| compound | symmetry | case | theory | remark | result | observed |
|---|---|---|---|---|---|---|
| manganese telluride MnTe | Cmc2₁, #36 | - | DFT (PBEsol) | - | lattice constant a 4.376 Å; lattice constant b 7.378 Å; lattice constant c 7.184 Å; density 5.227 g/cm³; mean distance to the nearest neighbour 2.654 Å | MnTe (hexagonal, P63/mmc): density = 6 g/cm³ (298 K) |
| ordered ZnS₀.₇₅Se₀.₂₅ | P3m1, #156 | at p = 3 GPa | Stillinger-Weber (force field) | without LO-TO splitting | highest zone-center phonon frequency 480 cm-1 | - |
| chromium boride Cr₅B₃ | I4/mcm, #140 | under uniaxial strain of -1.2% in the [001] direction | DFT (PBE) | - | calculated band gap 0.00 eV | unstrained Cr5B3 (I4/mcm): band gap = 0 eV (metallic, no gap) |
| Ge2SbAlS5 | - | sheet | DFT (PBEsol) | doubtful | ionization energy 4.82 eV | - |
| W₅Co intermetallic | Cmmm, #65 | at p = 7.5 GPa | DFT (PBEsol) | - | net magnetic moment 0.25 μB/atom | - |
| FeCu intermetallic | P4/mmm, #123 | - | DFT (PBE) | doubtful: it includes the strain energy of another functional's geometry | formation energy 0.10 eV/atom | FeCu (alloy, Fm-3m): formation enthalpy = 25.99 kJ/mol (DSC heat of decomposition into Fe and Cu) |
| ordered AlIn₀.₅Ga₀.₅O₃ | R3, #146 | under uniaxial strain of +1.6% in the [11-20] direction | GLLB-SC | doubtful | hole mass (harmonic mean over directions) 2.120 m_e | - |
| AuCuCoSn intermetallic | P3m1, #156 | - | PET-OMat-S (machine-learned potential) | - | lowest optical phonon at the zone centre (negative if imaginary) 98.10 cm⁻¹ | - |